DFT results

Cs2Sn2Cl5I [Amm2] (+2% (001) biaxial strain) was studied in DFT-PBEsol (remark: without LO-TO splitting), where its highest zone-center phonon equals 245 cm-1.
Within DFT-HSE06, NiCo2SiGe [P-6m2] (remark: without LO-TO splitting) is found to have a highest zone-center phonon of 469 cm-1.
Within DFT-PBEsol, VNi5 [F-43m] (remark: without LO-TO splitting) is found to have a highest zone-center phonon of 496 cm-1.
SnSi11 [Pmm2] was studied in DFT-r2SCAN (remark: without LO-TO splitting), where its highest zone-center phonon equals 508 cm-1.
Within DFT-r2SCAN, SrH2SnO2BrCl [Cm] (remark: without LO-TO splitting) is found to have a highest zone-center phonon of 3737 cm-1.
Measurements on In2O3 (cubic bixbyite, Ia-3) find a highest zone-centre phonon of 636.2 cm⁻¹ (single crystal, 10 K, Raman spectroscopy). In2O3 [P63/mmc] was studied in DFT-HSE06 (remark: without LO-TO splitting), where its highest zone-center phonon equals 619 cm-1.
Pb4GeSn3 [P-43m] was studied in rev-vdW-DF2 (remark: without LO-TO splitting), where its highest zone-center phonon equals 157 cm-1.
Nb2AlC [R-3m] (-1.5% (0001) biaxial strain) was studied in DFT-PBEsol (remark: without LO-TO splitting), where its highest zone-center phonon equals 681 cm-1.
Within r2SCAN+D4, LiSrTlCl6 [P312] (remark: without LO-TO splitting) is found to have a highest zone-center phonon of 237 cm-1.
Mg3Y2Hf [P4/mmm] was studied in DFT-PBEsol (remark: without LO-TO splitting), where its highest zone-center phonon equals 245 cm-1.
AuIn2SnBi [P3m1] was studied in MACE-MPA-0 (machine-learned potential) (remark: without LO-TO splitting), where its highest zone-center phonon equals 118 cm-1.
B2 LiPd (+2% (111) biaxial strain) was studied in DFT (LDA) (remark: without LO-TO splitting), where its highest zone-center phonon equals 425 cm-1.